Na2CuBe3As3 in Imm2 was studied in HSEsol, where its theoretical least direct gap equals 1.17 eV and its density equals 4.16 g/cm³. Within r²SCAN, SbAsO4 in P21/m is found to have a volume of 15.3 Å³/atom. In the lab, SbAsO4 (P21/m) shows a volume of 14.65 Å³/atom (diffraction). CsGeH3 in P21/m was studied in G0W0@r2SCAN, where its theoretical excess of the least direct gap over the band gap by G0W0, before the exciton equals 0.25 eV. Within r2SCAN+U, CuIn2TiO6 in P21/c is found to have a volume of 11.1 Å³/atom. Within r²SCAN, Ti8Rh3B6 in Cmmm is found to have a volume of 11.6 Å³/atom. Within PBEsol, SmAuAs2 in Pnma is found to have an energy to lift an f electron into the empty bands, in the Hubbard-I limit of 6.0 eV. Ti2AgGa in I4/mmm was studied in optB86b-vdW, where its volume equals 16.1 Å³/atom. Li3EuTlPb in P-6m2 was studied in the learned potential PET-OMATPES, at its own relaxed structure and not DFT's, where its volume by a learned potential equals 24.63 Å³ per atom, its formation energy by a learned potential equals -0.385 eV per atom and its energy above rivals by a learned potential equals 81 meV per atom. V2Os3Si in I4/mmm was studied in r²SCAN, where its density equals 14.64 g/cm³, its energy above competing phases equals 5 meV/atom, its cohesive energy equals 6.79 eV/atom and its states at Fermi level equals 0.45 per eV per atom. ordered Ba0.5Ca0.5ZnSi in P-6m2 was studied in r²SCAN, where its density equals 4.22 g/cm³, its energy above competing phases equals 27 meV/atom, its cohesive energy equals 3.21 eV/atom and its states at Fermi level equals 0.36 per eV per atom. ordered Hf0.25Ti0.75C in Cmmm was studied in r²SCAN, where its volume equals 10.8 Å³/atom. Within PBE, Mg3Pd in P63/mmc is found to have a magnetic moment of 0.00 μB/atom.